According to PBEsol, O5STi [No. 62] (at 6 GPa) has a length of lattice vector a of 10.95 Å, a b-axis length of 5.154 Å, a cell parameter along the c axis of 6.428 Å, a ρ of 2.927 g/cm3, a mean NN distance of 1.550 Å and a shortest Ti–neighbor distance in the first coordination shell of 1.762 Å. In experiments on O5STi (phase not stated) at ambient pressure, the density is 2.96 g/cm³. In experiments on O5STi (Pnma), a = 10.953, b = 5.152, c = 6.426 Å (298 K, diffraction, on the paper's own axes).